First-principles data

Crystal, Space group, Case, Method, Remark, Result, lab value
BaH2Cu3V2O10, C2/m, +2% biaxial strain in the (010) plane, PBEsol, -, cell volume per atom 11.7 Å³/atom, unstrained BaH2Cu3V2O10 (C2/m): volume 11.64 Å³/atom (diffraction)
HfO6RuSr2, "P4/mcc, No. 124", biaxially strained by +2.4% in the (001) plane, PBE, "doubtful: the run may have ended in a false, metastable or unconverged electronic or spin state", magnetic moment per atom 0.09 Bohr magnetons per atom, -
HfMn2O9Sr3, "P4mm, No. 99", biaxially strained by -1.5% in the (001) plane, LDA, -, magnetic moment per atom 0.01 Bohr magnetons per atom, -
GeHgMgO3, "Pmm2, No. 25", under 12 GPa pressure, PBE, doubtful, DOS within ~0.4 eV of E_F 0.063 states/eV per atom, -
C2MoSi, "P63mc, No. 186", biaxially strained by -2% in the (0001) plane, MACE-MPA-0 (machine-learned potential), without LO-TO splitting, highest-frequency Γ mode without LO–TO splitting 694 cm⁻¹, -
MgLiP, P-62m, -, PBE, -, ρ_calc 2.165 g/cm3; mean nearest-neighbour (NN) spacing 2.563 Å; a-axis lattice constant 6.550 Å; unit cell dimension c 3.852 Å; average nearest-neighbor distance at the 4-coordinate Li site 2.515 Å, -
6H-CSi, "P63mc, No. 186", -, PBEsol+D3(BJ), -, directionally averaged hole effective mass (harmonic mean) 0.612 m_0, "hole mass 1 m_e (6H, single overall value)"
O6Pb2TiZr, "I4/m, No. 87", -, PBEsol, -, cell volume per atom 12.9 Å³/atom, -
Ni, Fm-3m, -, LDA, -, DOS within ~0.2 eV of E_F 1.622 states/eV per atom; mean carrier speed at the Fermi energy 2.910 10⁵ m/s; DOS spin polarization near E_F -80.10 %; polycrystalline shear modulus in the Voigt-Reuss-Hill approximation 112.8 GPa; Hill Young's modulus E_H 295.6 GPa; elastic stiffness coefficient c11 351.5 GPa, "shear modulus 73 GPa (approximate, depends on sample preparation), Young's modulus 207 GPa, C11 245 GPa (single crystal, 300 K)"
C2Ge3Pb5, "I-4m2, No. 119", -, PBEsol, -, DOS within ~0.2 eV of E_F 0.172 states/eV per atom, -
CdGeO2, "P4/nmm, No. 129", -, r²SCAN+rVV10, -, E_form -0.94 eV atom⁻¹, -
zinc-blende BP, "F-43m, No. 216", -, PBE0, -, calculated min. direct gap 5.077 eV, "BP (F-43m): smallest direct gap 4.25 eV (film, photo- and electroreflectance)"
BrPZn2, "R3m, No. 160", -, LDA, without LO-TO splitting, highest-frequency Γ mode without LO–TO splitting 379 cm⁻¹, -
cubic Na3SbSe4, I-43m, -1% biaxial strain in the (001) plane, MACE-MPA-0 (machine-learned potential), -, "E_strain 0.630 meV atom⁻¹; average in-plane normal stress (+ tensile, − compressive) -0.369 GPa", -
wurtzite InP, -, -, PET-OMat-S (machine-learned potential), -, cell volume per atom 26.4 Å³/atom, InP (F-43m): volume 25.03 Å³/atom (diffraction)
MoN2W, "Imm2, No. 44", uniaxial strain ∥ [100]: -1%, r2SCAN, -, longest Mo bond length in the first coordination shell 2.202 Å; avg. transverse strain ε_T 0.186 %, -
O6P2Zn, "Cc, No. 9", uniaxial strain ∥ [010]: +0.5%, PBEsol, -, cell volume per atom 13.5 Å³/atom, "unstrained O6P2Zn (Cc): volume 13.17 Å³/atom (293 K, diffraction)"
AgSbSe2, "P4/mmm, No. 123", -, PET-OMat-S (machine-learned potential), -, cell volume per atom 24.1 Å³/atom, -
CoCr3Li2O8, "P-1, No. 2", -, r2SCAN, -, magnetic moment per atom 0.50 Bohr magnetons per atom, -
HfPdTe4, "P2/m, No. 10", -, rVV10, -, E_form -0.43 eV atom⁻¹, -
In4SSeTe2, "P3m1, No. 156", -, PBE0, -, calculated bandgap energy 1.47 eV, -
ScInN2, Cm, -, HSEsol, -, calculated bandgap energy 2.41 eV, -
GdSeTeTl, "R3m, No. 160", -, PBE, -, calculated bandgap energy 0.25 eV, -
GeO8Si2Zr, "I-4m2, No. 119", -, SevenNet-0 (machine-learned potential), -, cell volume per atom 10.5 Å³/atom, -